DFT results

In₂P₂Sr (R-3m) / PET-OMat-S+D3(BJ) (machine-learned potential) (remark: without LO-TO splitting) / highest zone-center phonon 277 cm-1
CMg₂OSc₆ (Fm-3m) / DFT (PBEsol) (remark: without LO-TO splitting) / highest zone-center phonon 475 cm-1
Ag₄Sc₃Y (P4/mmm) / AM05 / density of states within about 0.2 eV of the Fermi level 0.794 states/eV per atom
ReS₃SeSn (P3m1) / rVV10 / lowest optical phonon at the zone centre (negative if imaginary) 24.53 cm⁻¹
BaCaZnP2 (Cmc21) / DFT (r2SCAN) (remark: without LO-TO splitting) / highest zone-center phonon 291 cm-1
ClLi₄N (R-3m), biaxially strained by -0.5% in the (0001) plane / GLLB-SC / calculated smallest direct gap 4.255 eV
AgGdO₂ (R-3m) / PBEsol+U / largest spin moment on one atom 6.843 μB
KVBrCl5 (Imm2) / PET-MAD-S 1.6 (machine-learned potential) / elastic Debye temperature 205.1 K
N₈Sc₅Y₃ (P4mm) / DD-RSH-CAM / calculated band gap 1.10 eV
Ag₂AsLiSe₂Te₂ (C2) / EV93 (remark: doubtful) / electron effective mass 0.51 m_e
Cl₆CuSn (R-3) / DFT (r2SCAN) / density 3.587 g/cm³ / mean distance to the nearest neighbour 2.437 Å / lattice constant a 6.150 Å / lattice constant c 16.75 Å / mean distance from the Cu site to its 6 nearest neighbours 2.433 Å
AlNaS₂ (I-4m2) / DFT (r2SCAN) / volume 20.2 Å³/atom
PdF4 (Fdd2) / DFT (r2SCAN) / volume 12.5 Å³/atom [experiment: volume = 12.57 Å³/atom (diffraction)]
c-boron monophosphide / r²SCAN+D3(BJ)-ATM / static dielectric constant 8.8 [experiment: static permittivity = 11 (cubic, 298 K)]
SrSnSeTe (Pmm2) / OFR2 / formation energy -1.14 eV/atom
Au₅Cu₂Hg (I4/mmm) / MACE-MPA-0 (machine-learned potential) / shear modulus (Hill average) 22.87 GPa / Young's modulus (Hill average) 64.47 GPa / highest zone-centre vibration of the computed cell 162.3 cm⁻¹ / Poisson's ratio (Hill average) 0.410 / longitudinal speed of sound in a polycrystal 3.067 km/s / transverse speed of sound in a polycrystal 1.200 km/s